cubic Na6Se2O8FCl (space group Fm-3m) by DFT-PBEsol (remark: without LO-TO splitting) → ω_max(Γ) 870 cm⁻¹
CdBeV4O8 (space group F-43m) by SevenNet-l3i5 (machine-learned potential) (remark: without LO-TO splitting) → ω_max(Γ) 669 cm⁻¹
ZnO (space group F-43m), +2% biaxial strain in the (111) plane by DFT-r2SCAN (remark: doubtful; without LO-TO splitting) → ω_max(Γ) 378 cm⁻¹ [observed: unstrained ZnO (P63mc): highest zone-centre phonon 551.7 cm⁻¹ (single crystal, 10 K, inelastic neutron scattering)]
trigonal Sc2GaN3 (space group P3m1) by DFT-PBE (remark: without LO-TO splitting) → ω_max(Γ) 651 cm⁻¹
monoclinic ordered Pd2Ge0.25Si0.75 (space group Pm) by PET-OMat-S (machine-learned potential) (remark: without LO-TO splitting) → ω_max(Γ) 390 cm⁻¹
ZrTiN2 (space group P-6m2), +0.75% biaxial strain in the (0001) plane by DFT-PBEsol (remark: without LO-TO splitting) → ω_max(Γ) 676 cm⁻¹
zincblende GaN (space group F-43m) by DFT-PBEsol (remark: without LO-TO splitting) → ω_max(Γ) 537 cm⁻¹ [observed: highest zone-centre phonon 552 cm⁻¹]
trigonal ordered In0.25Ga0.75Se (space group P3m1), uniaxial strain ∥ [11-20]: +2.4% by PET-OMAD-S+D3(BJ) (machine-learned potential) (remark: without LO-TO splitting) → ω_max(Γ) 296 cm⁻¹
hexagonal LiH (space group P63/mmc) by MACE-MPA-0 (machine-learned potential) (remark: without LO-TO splitting) → ω_max(Γ) 930 cm⁻¹ [observed: LiH (Fm-3m): highest zone-centre phonon 592.4 cm⁻¹]
CuPt-ordered In0.5Ga0.5Sb, (0001) in-plane biaxial strain of +0.75% by PET-OMat-S (machine-learned potential) (remark: without LO-TO splitting) → ω_max(Γ) 191 cm⁻¹
monoclinic SnCd3In2O8 (space group Cm) by SevenNet-0 (machine-learned potential) (remark: without LO-TO splitting) → ω_max(Γ) 626 cm⁻¹
rhombohedral RuZrN2 (space group R-3m), (0001) in-plane biaxial strain of +2% by DFT-PBE (remark: without LO-TO splitting) → ω_max(Γ) 544 cm⁻¹
GaSe, free-standing 2D crystal, biaxially strained in plane by -0.8% by PET-MAD-S 1.6 (machine-learned potential) (remark: without LO-TO splitting) → ω_max(Γ) 302 cm⁻¹
orthorhombic ordered Si0.125Ge0.875 (space group Pmm2), [100]–[010] shear strain: +1.5% by GFN1-xTB (tight binding) (remark: without LO-TO splitting) → ω_max(Γ) 310 cm⁻¹
rhombohedral As2Te2S (space group R3m) by rev-vdW-DF2 (remark: without LO-TO splitting) → ω_max(Γ) 216 cm⁻¹
monoclinic TaTi3Si3Ge (space group Pm) by PET-OMat-S (machine-learned potential) (remark: without LO-TO splitting) → ω_max(Γ) 430 cm⁻¹
Sr2MnCoO6 (space group P4/mmm) by MACE-MPA-0 (machine-learned potential) (remark: without LO-TO splitting) → ω_max(Γ) 397 cm⁻¹
TiZrSe2Te2, free-standing 2D crystal, biaxially strained in plane by +3% by PET-MAD-S 1.6 (machine-learned potential) (remark: without LO-TO splitting) → ω_max(Γ) 247 cm⁻¹
hexagonal MoTiN2 (space group P-6m2), at a pressure of 9 GPa by DFT-PBE (remark: without LO-TO splitting) → ω_max(Γ) 606 cm⁻¹
CaCdGeP2 (space group P63mc), -1% uniaxial strain along [11-20] by SevenNet-l3i5 (machine-learned potential) (remark: without LO-TO splitting) → ω_max(Γ) 268 cm⁻¹
trigonal MoWSeTe3 (space group P3m1), -2.25% biaxial (0001) strain at constant perpendicular cell length by rev-vdW-DF2 (remark: without LO-TO splitting) → ω_max(Γ) 315 cm⁻¹
rocksalt InP (space group Fm-3m), fixed InAs cell by DFT-PBEsol (remark: without LO-TO splitting) → ω_max(Γ) 109 cm⁻¹ [observed: unstrained InP (zincblende, F-43m): highest zone-centre phonon 308.2 cm⁻¹ (4.2 K, quoted from earlier work)]
NbRu2Mo (space group P4mm) by DFT-PBEsol (remark: without LO-TO splitting) → ω_max(Γ) 214 cm⁻¹
LaBi2O4Cl (space group P4/mmm), +0.75% shear strain between [110] and [001] by DFT-r2SCAN (remark: without LO-TO splitting) → ω_max(Γ) 517 cm⁻¹
ordered GeS0.5Se0.5, free-standing 2D crystal, biaxially strained in plane by +2% by DFT-PBEsol (remark: without LO-TO splitting) → ω_max(Γ) 318 cm⁻¹
4H-Ge by DFT-PBE (remark: without LO-TO splitting) → ω_max(Γ) 276 cm⁻¹ [observed: Ge (diamond, Fd-3m): highest zone-centre phonon 300.7 cm⁻¹ (single crystal, 298 K, Raman scattering)]
cubic Y4PTe3 (space group Pm-3m) by DFT-PBE (remark: without LO-TO splitting) → ω_max(Γ) 195 cm⁻¹
HfO2 (space group Pca21), +0.8% uniaxial strain along [010] by DFT-PBEsol (remark: without LO-TO splitting) → ω_max(Γ) 729 cm⁻¹ [observed: unstrained HfO2 (P21/c): highest zone-centre phonon 773 cm⁻¹ (Raman scattering)]
FeSi-type RuSi (space group P213) by DFT-PBE (remark: without LO-TO splitting) → ω_max(Γ) 436 cm⁻¹
monoclinic SnSi3C2Ge2 (space group Cm) by PET-OMAD-S (machine-learned potential) (remark: without LO-TO splitting) → ω_max(Γ) 862 cm⁻¹
trigonal Zn3CdS3Se (space group P3m1) by vdW-DF (remark: without LO-TO splitting) → ω_max(Γ) 305 cm⁻¹
hexagonal SnGe2C (space group P-6m2) by DFT-PBE (remark: without LO-TO splitting) → ω_max(Γ) 605 cm⁻¹